## (0001)-oriented rhombohedral K2Nb3Se6 surface in R32
r2SCAN results
surface energy: 0.36 J/m²

## (321)-oriented A15 Nb3Au surface
r2SCAN+rVV10 results
work function: 4.01 eV

## MnRuAs2 in Pmn21
r2SCAN results
largest atomic moment: 3.38 μB
magnetisation: 0.59 T
size of the spin polarisation at Fermi level: 68 %
lead of parallel spins over the best other order: 98 meV per magnetic atom

## (100)-oriented orthorhombic Ba5Ag2Au2 surface in Cmce
r2SCAN results
work function: 2.72 eV

## Sc4TiN5 in I4/mmm, (001) surface
r2SCAN results
remark: on the first side of (001), next to N and Sc
barrier to splitting adsorbed H2 in r2SCAN: 0.64 eV
barrier to splitting gaseous H2 in r2SCAN: 0.567 eV
energy of H2's fragments side by side in r2SCAN: 0.48 eV
transition-state energy for splitting H2 in r2SCAN: 0.57 eV

## YWC2 in Pnma
PBEsol results
formation energy: -0.35 eV per atom

## (311)-oriented cubic ZrOsBe4 surface in F-43m
r2SCAN results
remark: may be polar
surface energy: 2.87 J/m²

## ScHfSb in P4/nmm
r2SCAN, for its lowest face results
surface energy: 0.81 J/m²
work function: 2.84 eV

## cubic ordered CdSe0.25S0.75 in P-43m
HSE06 results
computed band gap: 1.94 eV

## (112)-oriented tetragonal TmCu2Ge2 surface in I4/mmm
r2SCAN results
surface energy: 1.29 J/m²

## XeTe2O2F10 in P21/c
r2SCAN+rVV10 results
volume: 15.6 Å³ per atom

## Sc4SbTe3 in R-3m
r2SCAN+rVV10 results
volume: 25.2 Å³ per atom

## (110)-oriented cubic ZnTe surface in F-43m
r2SCAN results
ionization energy: 5.40 eV
experimental value: ionisation energy = 5.76 eV ((110) face)

## monoclinic KNd2NbO6 in C2/m, neutral O vacancy
r2SCAN results
remark: 4f moments left out
change of the net moment by a vacancy: 0.00 μB

## CaPdIn2 in Cmcm, (170) surface
r2SCAN results
surface energy: 0.83 J/m²

## Ni3P in I-4
r2SCAN results
bulk modulus: 221 GPa
experimental value: bulk modulus = 195 GPa (schreibersite, 298 K, isothermal, 3rd-order Birch-Murnaghan fit, powder and single-crystal data combined, synchrotron XRD compression)

## SrInBi in P4/nmm
r2SCAN+rVV10 results
shear modulus: 12 GPa
Young's modulus: 31 GPa

## RbCdBr3 in Pnma
HSE06 results
computed least direct gap: 4.16 eV
computed band gap with spin-orbit coupling: 3.99 eV

## tetragonal Ni2Te in P4/nmm
r2SCAN+rVV10 results
density: 9.33 g/cm³
energy above competing phases: 94 meV/atom
cohesive energy: 4.15 eV/atom
states at Fermi level: 0.75 per eV per atom

## orthorhombic Ti3SnO8 in Cmmm
r2SCAN results
remark: without LO-TO splitting
highest zone-center phonon: 796 cm⁻¹

## Cu3AsSe2S2 in C2
HSE06 results
formation energy: -0.27 eV per atom

## (102)-oriented tetragonal LaOsGe3 surface in I4mm
r2SCAN results
surface energy: 1.32 J/m²

## trigonal V4Pt2CN in P-3m1
r2SCAN results
formation energy: -0.79 eV per atom

## tetragonal CuAg in P4/nmm
r2SCAN results
density: 9.89 g/cm³
energy above competing phases: 39 meV/atom
cohesive energy: 3.34 eV/atom
states at Fermi level: 0.28 per eV per atom
experimental value: CuAg (amorphous): density = 9.75 g/cm³ (metallic glass)

## trigonal FeCo5 in P-3m1
r2SCAN+rVV10 results
bulk modulus: 211 GPa

## Ag2HgSiSeS3 in Cm
r2SCAN results
volume: 23.1 Å³ per atom

## LuRhSn in P-62m, (10-10) surface
r2SCAN results
surface energy: 1.48 J/m²

## Mn2Co2GaGe in Pmc21
r2SCAN results
remark: the magnetic order is undecided
largest atomic moment: 3.48 μB
magnetisation: 1.37 T
size of the spin polarisation at Fermi level: 10 %
lead of parallel spins over the best other order: 1 meV per magnetic atom

## Ag8Hg3Ge4MoO16 in C2
r2SCAN results
formation energy: -0.86 eV per atom

## (001)-oriented orthorhombic Lu3Pd2Ga9 surface in Immm
r2SCAN results
surface energy: 1.09 J/m²

## orthorhombic Tl2SnO3 in Pnma
r2SCAN results
electronic permittivity by r2SCAN: 6.43

## tetragonal Ag2MgGeTe4 in I-42m
r2SCAN+rVV10 results
volume: 31.4 Å³ per atom